First-principles data

Compound  Space group  experiment  Method  Result
double perovskite Sr2CdTeO6  -  band gap = 3.8 eV (powder, diffuse reflectance)  hybrid DFT (HSE06)  computed E_g (direct) 3.58 eV; computed band gap with SOC 3.53 eV
CsMgBi  Pnma  -  r2SCAN+rVV10  volume 35 Å³ per atom
Rb2NaGaF6 (1 1 1) surface  Fm-3m  -  DFT (r2SCAN)  γ_surf 0.5 J m-2
SrCuZnGaS4  P31  -  DFT (r2SCAN)  energy relative to competing phases 36 meV/atom
Pt6TlGa5  P-62m  -  DFT (r2SCAN)  net magnetization 0.0 μB/atom
FeMoN2 (10-14) surface  P63/mmc  -  DFT (r2SCAN)  γ_surf 2.2 J m-2
LiMgOF  P4/mmm  -  hybrid DFT (HSE06)  computed E_g (direct) 7.26 eV
CuAl2O3(OH)  P21/m  -  r2SCAN+D4  D_calc 4.32 g/cm^3
tellurium  R-3m  Te (amorphous): formation enthalpy = 2.7 kcal/mol, or 0.117 eV/atom (298 K)  r2SCAN+D4  enthalpy of formation 0.1 eV/atom
AgTaS3  Cmcm  -  r2SCAN+rVV10  computed VBM–CBM gap 0.0 eV
CrV2O4  I41/amd  -  DFT (r2SCAN)  volume 10 Å³ per atom
Pt5Si3 (1 0 1) surface  Pbam  -  DFT (r2SCAN)  γ_surf 1.2 J m-2